DFT results

[DFT-r2SCAN] Tc3P (I-42m): average volume per atom = 14 Å3/atom
[DFT-r2SCAN] Ca₂VO₃ (Immm): average volume per atom = 13 Å3/atom
[DFT-r2SCAN] SrInAlTe₄ (P4/nbm): average volume per atom = 36 Å3/atom
[DFT-r2SCAN] Sc₃Se (Cmcm): average volume per atom = 21 Å3/atom
[DFT-HSE06] Sc2SiTe (R-3m): average volume per atom = 23 Å3/atom
[r²SCAN0] Sr₂Sc₂(B₂O₅)(BO₃)₂ (P1̄): average volume per atom = 11 Å3/atom [observed: volume 11.60 Å³/atom (diffraction)]
[r²SCAN+rVV10] CaCuInTe3 (Cm): average volume per atom = 34 Å3/atom
[r²SCANh] ordered ZnTe₀.₂Se₀.₈ (I4̄m2): average volume per atom = 24 Å3/atom